Calculated properties

Crystal, Space group, Theory, E_form [eV atom⁻¹], lab value
Sc₂RePt₃Si₄, P4̄m2, DFT (LDA), -0.9, -
Li₃AsO₄, P4̄3n, SevenNet-0 (machine-learned potential), -1.8, "Li3AsO4 (Pmn21): formation enthalpy -1702 kJ/mol (298 K, Barin's thermochemical tables)"
Au₃NbTe₄, Imm2, DFT-r2SCAN, -0.2, -
CsHgAlP₂, C2/m, PET-MAD-S 1.6 (machine-learned potential), -0.4, -